Computed values

[r2SCAN+rVV10] C5H9N2O8Y (space group C2221): enthalpy of formation = -1.09 eV/atom
[r2SCAN] GdBiCu2O2Se2 (space group P4mm): m_e* in the ab plane = 0.17 m0, electron effective mass along the c axis = 0.56 m0
[HSE06] K2CaMgSb2 (space group P-4m2): calculated bandgap = 1.98 eV
[r2SCAN] TiNi4Zn5 (space group P4/mmm): shortest Ni–Zn distance = 2.47 Å, shortest Ti–Ti bond length = 2.76 Å
[r2SCAN] CaAg4Al4 (space group I4/m): ω_p = 3.67 eV, v_F,rms = 7.74 ×10⁵ m/s, figure of merit ρ_0λ = 30.3 ×10⁻¹⁶ Ω m², minimum plasma frequency = 3.25 eV, maximum Drude plasma frequency = 4.38 eV, product of bulk resistivity and mean free path (ρ_0λ) along the optimal axis = 22.7 ×10⁻¹⁶ Ω m²
[r2SCAN] KCuZrSe3 (space group Cmcm): mean Bader charge on potassium atoms = 0.83 e, mean Bader charge on copper atoms = 0.33 e, mean Bader charge on zirconium atoms = 2.04 e, mean Bader charge on selenium atoms = -1.07 e
[r2SCAN] Pt2CuIn (space group P4/mmm): modulus of rigidity (G) = 68.3 GPa, E = 183 GPa, Poisson coefficient = 0.34, crystallographic density D_x = 15.3 g/cm³, bulk modulus of elasticity = 190 GPa, Ranganathan–Ostoja-Starzewski anisotropy index = 0.46
[r2SCAN] Sr3Sn5 (space group Cmcm): DOS at the Fermi level (SOC included) = 0.41 per eV per atom
[r2SCAN+rVV10] Ba12Pt5Ag (space group C2/m): resistivity–mean free path product along the worst axis = 50.7 ×10⁻¹⁶ Ω m²
[r2SCAN+rVV10] C15H13FO3S (space group P-1): hole eff. mass (8° from bc-plane normal) = 23 m0, effective mass of holes at 9° to the b-axis = 37 m0
[r2SCAN] TbGa2 (space group P6/mmm): second-order elastic constant C11 = 199 GPa, second-order elastic constant C12 = 59.6 GPa, second-order elastic constant C13 = 33.2 GPa, second-order elastic constant C33 = 126 GPa, second-order elastic constant C44 = 60.8 GPa
[r2SCAN+rVV10] RbNaTeCl6 (space group P312): convex hull distance ΔE_hull = 42 meV/atom, cohesive energy per atom = 2.81 eV/atom, crystallographic density D_x = 2.58 g/cm³, E_form (SOC) = -1.430 eV/atom
[r2SCAN+U+rVV10] RbCdMnCl5 (space group C2/c): per-atom electron population of the occupied Cl(3p) states = 5.7, mean energy of the filled chlorine 3p states measured from the valence band edge = -1.74 eV
[r2SCAN+U] LiUBr5 (space group C2/c): enthalpy of formation = -1.62 eV/atom
[HSE06] YAuGe (space group P-62m): calculated energy gap including spin-orbit interaction = 0.00 eV [measured: YAuGe (P63mc): band gap 0 eV (a metal, no gap)]
[r2SCAN] K3AgNp2O9 (space group P-3m1): volume per atom = 15.6 Å³ per atom
[r2SCAN] HfNbCAs (space group P-3m1): mean Bader charge on hafnium atoms = 1.81 e, mean Bader charge on niobium atoms = 1.52 e, mean Bader charge on carbon atoms = -2.05 e, mean Bader charge on arsenic atoms = -1.27 e
[r2SCAN] AgGa2 (space group P-3m1): resistivity–mean free path product along the worst axis = 14.6 ×10⁻¹⁶ Ω m²
[r2SCAN] ordered Sr0.5Ca0.5Si (space group Amm2): perceptual lightness L* = 69, color coordinate a* = -8, b* = 0.00, C*_ab = 8
[r2SCAN+rVV10] CsTlTiI6 (space group P312): mean Bader charge on cesium atoms = 0.83 e, mean Bader charge on thallium atoms = 0.61 e, mean Bader charge on titanium atoms = 1.75 e, mean Bader charge on iodine atoms = -0.53 e
[r2SCAN+rVV10] FrPtP (space group P21/c): per-atom electron population of the occupied Pt(5d) states = 9.0, centre of gravity of the occupied Pt 5d states with respect to the Fermi energy = -3.43 eV, per-atom electron population of the occupied P(3p) states = 3.9, centre of gravity of the occupied P 3p states with respect to the Fermi energy = -3.27 eV
[r2SCAN] Eu2MgH6 (space group P-3m1): bulk modulus B_0 = 52 GPa
[r2SCAN] La2Mg6Si3 (space group P-62m): imaginary dielectric function ε_2 (interband only) at 0.5 eV = 8.4, imaginary dielectric function ε_2 (interband only) at 0.75 eV = 21, imaginary dielectric function ε_2 (interband only) at 1 eV = 27, imaginary dielectric function ε_2 (interband only) at 1.25 eV = 30, imaginary dielectric function ε_2 (interband only) at 1.5 eV = 24, imaginary dielectric function ε_2 (interband only) at 2 eV = 32
[r2SCAN] Ti4ZnPN2 (space group P-6m2): electric field gradient V_zz at N = 0.02 ×10²¹ V/m²